DFT results

Crystal & Symmetry & System & Method & Result & experiment \\
\hline
Sr3GeO & Pnma & - & r2SCAN+rVV10 & bulk modulus 51 GPa & - \\
tetragonal Cu$_{2}$HgSiS$_{4}$ & I-42m & temperature: 600, bands: hse06, doping: 21 & r2SCAN's bands fitted to HSE06's (with spin-orbit coupling) & band gap (+) or band overlap (−) of the band structure used, in HSE06 with SOC 1.63 eV & - \\
SrNd3Te4 & Pm-3m & - & DFT-PBEsol & ρ$_{calc}$ 6.76 g/cm³; energy above the lowest-energy combination of other phases 26 meV/atom; density of states at the Fermi energy 0.50 per eV per atom & - \\
orthorhombic CsIn$_{2}$SbAs & Pnma & - & r2SCAN+rVV10 & bulk modulus 32 GPa & - \\
Zr9S2 & P21/c & - & r2SCAN, from the optical spectrum & free-carrier plasma energy 1.70 eV & - \\
rhombohedral GdLuO$_{3}$ & R-3 & - & DFT-r2SCAN & min(E$_{non}$-FM) − E$_{FM}$ -3 meV per magnetic atom & - \\
calcite-type aluminum orthoborate & R-3c & temperature: 300 & DFT-r2SCAN & lattice thermal conductivity along the c axis at room temperature (BTE, r2SCAN) 42.60 W m⁻¹ K⁻¹ & - \\
BeTe & Pnnm & - & r2SCAN+rVV10 & net magnetic moment μ 0.0 μ_B/atom & - \\
Tl2Sb2O(PO4)2 & Pbcn & - & DFT-r2SCAN & volume 19 Å³ per atom & - \\
monoclinic gadolinium metaborate & Cc & - & DFT-r2SCAN & volume 14 Å³ per atom & GdB3O6 (C2/c): volume = 9.81 Å³/atom (diffraction) \\
tetragonal Pd$_{2}$AgHg & I4/mmm & - & DFT-PBEsol & electrical resistivity of a square nanowire 8 nm wide at room temperature 15.8 μΩ·cm & - \\
hexagonal Ba$_{3}$MgTe$_{2}$S$_{3}$ & P-62m & temperature: 600, bands: hse06, carriers: electrons, doping: 19 & strained cells' stresses (r2SCAN+rVV10) & P-wave modulus M as provided to AMSET 51 GPa & - \\
Zr2RhIrGeTe & Pmm2 & - & DFT-r2SCAN & elastic shear modulus 68 GPa; Young's modulus E 177 GPa & - \\
orthorhombic Sc$_{2}$Zr (311) & Cmcm & - & DFT-r2SCAN & work function 3.5 eV & - \\
LaY3Rh3PtSbTe3 & R3m & - & phonons at Γ and the response to a field (r2SCAN+rVV10) & static dielectric constant used in AMSET 20.8; effective POP energy 21 meV & - \\
monoclinic potassium molybdate & C2/m & - & r2SCAN+rVV10 & formation energy from the elements -2.3 eV per atom & formation enthalpy = -2.219 eV/atom (298 K) \\